{"formula": "Ge1 S2 Se2 Sn1", "case": "atomically thin sheet", "xc": "HSE06 hybrid DFT", "calculated bandgap energy [eV]": 1.2}
{"formula": "SiC", "sg": "P63/mmc", "xc": "HSE06@PBE", "calculated bandgap energy [eV]": 1.6, "experiment": "SiC (4H, P63mc): band gap = 3.26 eV (indirect)"}
{"formula": "yttrium sesquioxide (Y2O3)", "sg": "P6/mmm", "case": "in the La2O3 lattice", "xc": "GGA-PBE", "calculated bandgap energy [eV]": 1.8, "experiment": "unstrained Y2O3 (cubic, Ia-3): band gap = 5.6 eV"}
{"formula": "Ga3 In1 Se2 Te2", "sg": "P3m1", "case": "-2.4% biaxial (0001) strain at constant perpendicular cell length", "xc": "PBE+D4", "calculated bandgap energy [eV]": 0.5}
{"formula": "Ni1 Pd2 Pt1 Si4", "sg": "Pm", "case": "biaxially strained by +0.75% in the (001) plane", "xc": "r2SCAN meta-GGA", "calculated bandgap energy [eV]": 0.0}
{"formula": "Cd1 N2 Ti1", "sg": "R-3m", "case": "biaxially strained by +1.6% in the (0001) plane", "xc": "GLLB-SC", "calculated bandgap energy [eV]": 2.0}
{"formula": "Mg1 Te4 Zn3", "sg": "Amm2", "case": "biaxially strained by +0.75% in the (001) plane", "xc": "HSE06 hybrid DFT", "calculated bandgap energy [eV]": 2.1, "experiment": "unstrained Mg1 Te4 Zn3 (alloy, F-43m): band gap = 2.4 eV (UV-vis-NIR transmittance)"}
{"formula": "Ba1 O1 Pb1 S1", "sg": "R3m", "case": "+1% [0001] uniaxial strain", "xc": "LAK", "calculated bandgap energy [eV]": 2.6}
{"formula": "2H-ScCuO2", "sg": "P63/mmc", "case": "biaxially strained by -1.2% in the (10-10) plane", "xc": "B3LYP", "calculated bandgap energy [eV]": 4.0, "experiment": "unstrained ScCuO2 (phase not stated): optical gap = 3.3 eV"}
{"formula": "monoclinic indium(II) selenide", "case": "biaxially strained by +0.75% in the (010) plane", "xc": "r2SCAN+rVV10", "calculated bandgap energy [eV]": 0.8, "experiment": "unstrained InSe (γ, R3m): band gap = 1.29 eV"}
{"formula": "gallium monosulfide (GaS)", "sg": "P63/mmc", "case": "wurtzite starting geometry", "xc": "r2SCAN+D3(BJ)", "calculated bandgap energy [eV]": 0.0, "experiment": "GaS (phase not stated): band gap = 2.53 eV (single crystal, 298 K, indirect)"}
{"formula": "rubidium hexafluoroarsenate(V) (RbAsF6)", "sg": "R-3", "case": "-2.4% uniaxial deformation along [0001], cell otherwise fixed", "xc": "WC", "calculated bandgap energy [eV]": 5.1}
{"formula": "CsGeI3", "sg": "P4/mbm", "xc": "GGA-PBEsol", "calculated bandgap energy [eV]": 0.6, "experiment": "CsGeI3 (R3m): band gap = 1.53 eV"}
{"formula": "C1 Li2 Sr2 Te1", "sg": "Pmn21", "case": "-1.6% [100] uniaxial strain", "xc": "GGA-PBEsol", "calculated bandgap energy [eV]": 0.5}
{"formula": "Ge3 Si1", "sg": "P3m1", "case": "-2.4% [1-100] uniaxial strain", "xc": "GGA-PBE", "calculated bandgap energy [eV]": 0.0}
{"formula": "PbCdTe2", "sg": "P3m1", "case": "at 1.5 GPa", "xc": "HSE06 hybrid DFT", "calculated bandgap energy [eV]": 0.8}